According to HSE06+D3, BaAl₄Se₇ (Pc) has a heat of formation of -1.26 eV atom⁻¹.
At the B3LYP level, tetragonal Mo₅Si₃ shows an average volume per atom of 14.5 Å³ per atom. Experiment gives it a volume of 14.17 Å³/atom (diffraction).
According to optB86b-vdW, sursassite Mn₂Al₃Si₃O₁₁(OH)₃ (remark: in its own antiferromagnetic order) has a total magnetic moment per atom of 0.00 μB/atom.
According to optB86b-vdW, Cs₂Hg₃I₈ (Cm) has an average volume per atom of 44.4 Å³ per atom. Experiment gives it a volume of 45.23 Å³/atom (294 K, diffraction).
At the LDA level, CrB-type ZrPd shows a heat of formation of -0.68 eV atom⁻¹. In experiments on ZrPd (Cm), the formation enthalpy is -122.6 kJ/mol (high-temperature mixing calorimetry at 1400 K).
At the revPBE level, demicheleite-(I) (BiSI) (Pnma) (remark: it relaxed far from the starting structure) shows a heat of formation of -0.40 eV atom⁻¹. Experiment gives it a formation enthalpy of -121.7 kJ/mol (powder, 298 K, EMF of concentration cells).
At the HSE06+D3 level, rock-salt EuTe (Fm-3m) shows a Eu spin moment of 6.94 μ_B. In experiments on EuTe (Fm-3m), the ordered moment is 6.94 μB (NaCl type, for Eu, extrapolated to 0 K).
At the PBE+D3 level, hP12-WB₂ (P6₃/mmc) shows a bulk modulus K of 338 GPa. Measurements on WB2 (P63/mmc) find a bulk modulus of 349 GPa (powder, ultrasonic).
At the LDA level, ZnMn₂O₄ (I4₁/amd) (remark: without LO-TO splitting) shows a highest Γ-point phonon frequency of 700 cm⁻¹. Experiment gives it a highest zone-centre phonon of 679 cm⁻¹ (tetragonal spinel, ceramic, 300 K, micro-Raman scattering).
According to r2SCAN+D3, Ti₃AlC₂ (P6₃/mmc) has a lattice parameter a of 3.054 Å and a cell parameter along the c axis of 18.522 Å. In experiments on it, a = 3.062, c = 18.544 Å (powder XRD).
At the PBE+D3 level, zabuyelite (Li2CO3) (C2/c) shows a lattice parameter a of 8.345 Å, a unit-cell parameter b of 4.978 Å, a cell parameter along the c axis of 6.132 Å and a lattice angle β of 114.75 deg. Measurements on it find a = 8.361, b = 4.977, c = 6.196 Å (298 K, neutron powder diffraction, on the paper's own axes).
At the revPBE+D3 level, 1T-SnSe₂ shows a heat of formation of -0.37 eV atom⁻¹. In experiments on SnSe2 (P-3m1), the formation enthalpy is -124.7 kJ/mol (298 K).
According to AM05, SbSeI (Pnma) (remark: it relaxed far from the starting structure; without LO-TO splitting) has a highest Γ-point phonon frequency of 215 cm⁻¹. Experimentally, SbSeI (Pnma) has a highest zone-centre phonon of 207 cm⁻¹ (film, Raman).
At the LAK level, PbVO₂(SeO₃)F (Pbca) shows a lattice parameter a of 8.214 Å, a unit-cell parameter b of 13.086 Å and a cell parameter along the c axis of 9.942 Å. As measured, PbVO2(SeO3)F (Pbca) has a = 8.147, b = 13.026, c = 9.812 Å (293 K, diffraction, on the paper's own axes).
According to PBE, Tl₂Hg₃S₄ (C2/c) (remark: it relaxed far from the starting structure) has a calculated direct band gap of 1.88 eV.
At the HSEsol level, CsGdHgSe3 (Cmcm) (remark: in its own antiferromagnetic order) shows a total magnetic moment per atom of 0.00 μB/atom.
At the LAK level, Cd2SnO4 (Pbam) shows a heat of formation of -1.60 eV atom⁻¹.
At the HSEsol level, C15 ZrMo₂ (Fd3̄m) shows a heat of formation of -0.12 eV atom⁻¹. Experimentally, it has a formation enthalpy of -17.4 kJ/mol (powder, high-temperature direct synthesis calorimetry).
At the BLYP level, defect chalcopyrite HgIn₂Te₄ shows an average volume per atom of 41.1 Å³ per atom. In experiments on it, the volume is 33.81 Å³/atom (diffraction).
According to r2SCAN+D3, Eu3Fe5O12 (Ia-3d) has an average volume per atom of 12.1 Å³ per atom. Measurements on it find a volume of 12.20 Å³/atom (diffraction).
At the vdW-DF-cx level, L21 Pd₂TiIn shows a heat of formation of -0.60 eV atom⁻¹.
According to r2SCANh, Cs₂AgF₄ (Cmce) has a total magnetic moment per atom of 0.14 μB/atom. When it is measured, the saturation moment per atom is 0.1143 μB (K2NiF4-type layered perovskite, powder, 5 K, field-magnetization scan).
According to PBEsol, Ruddlesden-Popper Ba₃Zr₂S₇ (P4₂/mnm) has an average volume per atom of 25.9 Å³ per atom. Experimentally, Ba3Zr2S7 (P42/mnm) has a volume of 26.32 Å³/atom (153 K, diffraction).
At the r2SCAN+rVV10 level, BaHo₂CuO₅ (Pnma) (remark: in its own antiferromagnetic order; 4f moments left out) shows a total magnetic moment per atom of 0.00 μB/atom.
According to LDA, Ni₃Sn₄ (C2/m) has a single-crystal elastic constant C33 of 202 GPa, a single-crystal elastic constant C44 of 73.5 GPa and a single-crystal elastic constant C66 of 55.9 GPa.
At the r2SCAN+D3 level, C15 CsBi₂ shows an average volume per atom of 38.0 Å³ per atom.
According to BEEF-vdW, NaSmP2S6 (P21/c) has an average volume per atom of 23.0 Å³ per atom. In experiments on NaSmP2S6 (P21/c), the volume is 21.80 Å³/atom (diffraction).
At the OFR2 level, Heusler Co₂MnGe shows a total magnetic moment per atom of 1.25 μB/atom. Experiment gives Co2MnGe (Fm-3m) a saturation moment per atom of 1.23 μB (Heusler).
At the r2SCAN+D3 level, LaCuOS (P4/nmm) shows a lattice parameter a of 3.961 Å and a cell parameter along the c axis of 8.459 Å. When it is measured, a = 3.999, c = 8.53 Å (X-ray diffraction).
According to revPBE+D3, Cs₂SnI₆ double perovskite has a lattice parameter a of 11.697 Å. Experimentally, it has a = 11.628 Å (cubic vacancy-ordered perovskite, powder XRD).
According to r2SCAN0, monoclinic ZnWO₄ has an average volume per atom of 10.8 Å³ per atom. As measured, ZnWO4 (P2/c) has a volume of 11.03 Å³/atom (diffraction).
According to PBE+D3, CuAl₂O₄ (Fd3̄m) has a heat of formation of -2.27 eV atom⁻¹. In the lab, it shows a formation enthalpy of -1823 kJ/mol (298 K).